Simulation summary

With SevenNet-0 (machine-learned potential), we obtain for monoclinic SnSiO4 (space group P21) (remark: without LO-TO splitting) a highest phonon wavenumber at q = 0 (without LO–TO splitting) of 1073 cm^-1.
Calculations on tetragonal TaCo2Al (space group P4/mmm) with MACE-MPA-0 (machine-learned potential) (remark: doubtful: it relaxed to a cell whose proportions differ from the given one's by over 8%; without LO-TO splitting) yield a highest phonon wavenumber at q = 0 (without LO–TO splitting) of 311 cm^-1.
Calculations on orthorhombic dicalcium silicide (-3% [010] uniaxial strain) with SevenNet-0+D3(BJ) (machine-learned potential) (remark: without LO-TO splitting) yield a highest phonon wavenumber at q = 0 (without LO–TO splitting) of 263 cm^-1.
With SevenNet-l3i5 (machine-learned potential), we obtain for orthorhombic KScSn2O6 (space group Amm2) (remark: without LO-TO splitting) a highest phonon wavenumber at q = 0 (without LO–TO splitting) of 718 cm^-1.
With PBE+D3(BJ), we obtain for trigonal vanadium diselenide (space group P-3m1) (remark: not the ground state; without LO-TO splitting) a highest phonon wavenumber at q = 0 (without LO–TO splitting) of 349 cm^-1.
With Stillinger-Weber (force field), we obtain for Hg4S3Se (space group P3m1) (remark: without LO-TO splitting) a highest phonon wavenumber at q = 0 (without LO–TO splitting) of 345 cm^-1.
Calculations on MoRh (space group R-3m) (+2% biaxial strain in the (0001) plane) with GGA-PBEsol (remark: without LO-TO splitting) yield a highest phonon wavenumber at q = 0 (without LO–TO splitting) of 174 cm^-1.
With GGA-PBE, we obtain for rock-salt ZrN (space group Fm-3m) (remark: without LO-TO splitting) a highest phonon wavenumber at q = 0 (without LO–TO splitting) of 477 cm^-1.
Calculations on SiCl3 (space group C2/m) with rev-vdW-DF2 (remark: without LO-TO splitting) yield a highest phonon wavenumber at q = 0 (without LO–TO splitting) of 597 cm^-1.
With PET-OMat-S (machine-learned potential), we obtain for hcp cobalt (remark: without LO-TO splitting) a highest phonon wavenumber at q = 0 (without LO–TO splitting) of 264 cm^-1.
With SevenNet-l3i5 (machine-learned potential), we obtain for SnGe2Si3N8 (space group C2) (remark: without LO-TO splitting) a highest phonon wavenumber at q = 0 (without LO–TO splitting) of 924 cm^-1.
With GGA-PBE, we obtain for an atomically thin sheet of thallium bromide (under an in-plane biaxial strain of +1.6%) (remark: without LO-TO splitting) a highest phonon wavenumber at q = 0 (without LO–TO splitting) of 110 cm^-1.
Calculations on PtTe2 (space group P-3m1) (+1% biaxial strain in the (10-10) plane) with rev-vdW-DF2 (remark: without LO-TO splitting) yield a highest phonon wavenumber at q = 0 (without LO–TO splitting) of 164 cm^-1.
With MACE-MPA-0 (machine-learned potential), we obtain for 2H-SiGe (remark: without LO-TO splitting) a highest phonon wavenumber at q = 0 (without LO–TO splitting) of 320 cm^-1. Measurements on Si0.5Ge0.5 (diamond-type random alloy, Fd-3m) find a highest zone-centre phonon of 490 cm⁻¹ (film, 300 K, Raman scattering).
Calculations on CuGaPCl (space group R3m) (+3% uniaxial strain along [0001]) with GGA-PBE (remark: without LO-TO splitting) yield a highest phonon wavenumber at q = 0 (without LO–TO splitting) of 383 cm^-1.
Calculations on Mg3Sb2 (space group P-3m1) (on the lattice of Mg3Bi2) with LDA (remark: without LO-TO splitting) yield a highest phonon wavenumber at q = 0 (without LO–TO splitting) of 232 cm^-1.
With r²SCAN, we obtain for GdNiSb (space group F-43m) (remark: without LO-TO splitting) a highest phonon wavenumber at q = 0 (without LO–TO splitting) of 164 cm^-1.
With GGA-PBEsol, we obtain for Pt3Bi2 (space group P-3m1) (remark: without LO-TO splitting) a highest phonon wavenumber at q = 0 (without LO–TO splitting) of 159 cm^-1.
With PBE+D3, we obtain for orthorhombic BiGa2N3 (space group Imm2) (remark: without LO-TO splitting) a highest phonon wavenumber at q = 0 (without LO–TO splitting) of 650 cm^-1.
With EAM (force field), we obtain for tetragonal Pt2CuAl (space group P4/mmm) (remark: doubtful: it relaxed to a cell whose proportions differ from the given one's by over 8%; without LO-TO splitting) a highest phonon wavenumber at q = 0 (without LO–TO splitting) of 300 cm^-1.
Calculations on hcp lutetium with r²SCAN (remark: without LO-TO splitting) yield a highest phonon wavenumber at q = 0 (without LO–TO splitting) of 130 cm^-1.
Calculations on cubic InAl (space group Pm-3m) (in the InSn lattice) with GGA-PBEsol (remark: without LO-TO splitting) yield a highest phonon wavenumber at q = 0 (without LO–TO splitting) of 100 cm^-1.
Calculations on trigonal Al3PAs2 (space group P3m1) with SevenNet-l3i5 (machine-learned potential) (remark: without LO-TO splitting) yield a highest phonon wavenumber at q = 0 (without LO–TO splitting) of 415 cm^-1.
With LDA, we obtain for delta-titanium hydride (space group Fm-3m) (remark: without LO-TO splitting) a highest phonon wavenumber at q = 0 (without LO–TO splitting) of 1338 cm^-1.